Computed values

BaMgCd (P-6m2, No. 187) | revTPSS | density of states within about 0.2 eV of the Fermi level: 1.030 states/eV per atom | mean Fermi velocity: 3.730 10⁵ m/s
Ti6Ga2C (P4/mmm, No. 123), -2% uniaxial strain parallel to [001] | DFT-LDA | density of states within about 0.2 eV of the Fermi level: 1.062 states/eV per atom | energy relative to the unstrained cell: 2.910 meV/atom | uniaxial stress, positive in tension: -2.941 GPa
AuGeAs2 (C2/m, No. 12), pressure: 10 GPa | r2SCAN-L | density of states within about 0.2 eV of the Fermi level: 0.334 states/eV per atom | mean Fermi velocity: 9.469 10⁵ m/s
ZrTi2SSe5 (P3m1) | rVV10 | density of states within about 0.2 eV of the Fermi level: 0.266 states/eV per atom | shear modulus (Hill average): 22.86 GPa | Young's modulus (Hill average): 56.82 GPa | elastic constant C11: 106.6 GPa | elastic constant C12: 25.40 GPa | elastic constant C13: 14.08 GPa
BaPt2As (I-42d), at 1.5 GPa | HISS | density of states within about 0.2 eV of the Fermi level: 0.177 states/eV per atom
Ta3WCo2 (Fmm2, No. 42), -1.5% biaxial strain parallel to (001) | DFT (PBEsol) | density of states within about 0.2 eV of the Fermi level: 0.848 states/eV per atom | energy relative to the unstrained cell: 7.456 meV/atom | mean in-plane stress, positive in tension: -5.567 GPa
WCu (P63/mmc, No. 194), lattice parameters set to NbCu values | r2SCAN+SOC | density of states within about 0.2 eV of the Fermi level: 1.152 states/eV per atom | mean Fermi velocity: 2.388 10⁵ m/s
Zn4SnSe5 (I4/mmm, No. 139), lattice parameters set to Cd4SnSe5 values | DFT (PBEsol) | density of states within about 0.2 eV of the Fermi level: 0.222 states/eV per atom
TiZr2Mo (Fm-3m) | LDA+SOC | density of states within about 0.2 eV of the Fermi level: 2.043 states/eV per atom
V2Fe (P-3m1), on the lattice of V2Ru | DFT (PBEsol) | density of states within about 0.2 eV of the Fermi level: 0.731 states/eV per atom
Au3Ag (P-6m2, No. 187) | HISS | density of states within about 0.2 eV of the Fermi level: 0.245 states/eV per atom | mean Fermi velocity: 14.43 10⁵ m/s
TiPd4 (I4/m, No. 87) | DFT (PBEsol) | density of states within about 0.2 eV of the Fermi level: 1.005 states/eV per atom | shear modulus (Hill average): 65.78 GPa | Young's modulus (Hill average): 177.9 GPa | elastic constant C11: 276.5 GPa | elastic constant C12: 146.0 GPa | elastic constant C13: 178.4 GPa
Ni3AuSn2 (P6/mmm, No. 191), lattice parameters set to Ni3InSn2 values | rSCAN | density of states within about 0.2 eV of the Fermi level: 0.563 states/eV per atom | largest spin moment on one atom: 0.000 μB
L12 Mn3Ge (Pm-3m), +2% biaxial strain in the (001) plane | DFT-LDA | density of states within about 0.2 eV of the Fermi level: 1.112 states/eV per atom | mean Fermi velocity: 1.942 10⁵ m/s | spin polarisation near the Fermi level: 62.11 % | largest spin moment on one atom: 1.614 μB | energy relative to the unstrained cell: 2.620 meV/atom | mean in-plane stress, positive in tension: 1.657 GPa [expt.: unstrained Mn3Ge (Pm-3m): ordered moment = 0.87 μB (powder, for Mn, saturation magnetisation per Mn)]
Zr2Ti2GeSi (P4mm, No. 99), +1% biaxial strain parallel to (001) | LDA (VWN) | density of states within about 0.2 eV of the Fermi level: 0.907 states/eV per atom
Y3ScCu4 (P4/mmm), on the lattice of Y3ScIr4 | DFT-LDA | density of states within about 0.2 eV of the Fermi level: 0.663 states/eV per atom
HfNi6Sn (P4/mmm) | HSE06 hybrid DFT | density of states within about 0.2 eV of the Fermi level: 0.175 states/eV per atom
Pt5Sn (P-62m, No. 189) | r2SCAN-L | density of states within about 0.2 eV of the Fermi level: 0.807 states/eV per atom
Co3PtN (Pm-3m, No. 221) | DFT-LDA | density of states within about 0.2 eV of the Fermi level: 1.057 states/eV per atom | spin polarisation near the Fermi level: -68.84 % | largest spin moment on one atom: 1.473 μB
EuGe2-type BaSi2, -0.8% uniaxial strain parallel to [11-20] | rMS-RPBEl | density of states within about 0.2 eV of the Fermi level: 0.271 states/eV per atom | mean Fermi velocity: 5.626 10⁵ m/s | energy relative to the unstrained cell: 0.486 meV/atom | uniaxial stress, positive in tension: -0.762 GPa
PtAg5 (P-6m2, No. 187) | HSE06 hybrid DFT | density of states within about 0.2 eV of the Fermi level: 0.254 states/eV per atom
ScTiFe4 (F-43m, No. 216) | LDA+SOC (remark: doubtful) | density of states within about 0.2 eV of the Fermi level: 0.969 states/eV per atom | largest spin moment on one atom: 1.671 μB | largest orbital moment on one atom, in size: 0.041 μB
SrRhGa (P4/nmm, No. 129), (001) plane strained biaxially by +1.5%, remaining dimensions unchanged | r2SCAN+SOC | density of states within about 0.2 eV of the Fermi level: 0.225 states/eV per atom | energy relative to the unstrained cell: 4.699 meV/atom | mean in-plane stress, positive in tension: 2.203 GPa
MnFeSe2 (P-4m2, No. 115) | rVV10+SOC (remark: doubtful: the run may have ended in a false, metastable or unconverged electronic or spin state) | density of states within about 0.2 eV of the Fermi level: 0.723 states/eV per atom | largest spin moment on one atom: 1.906 μB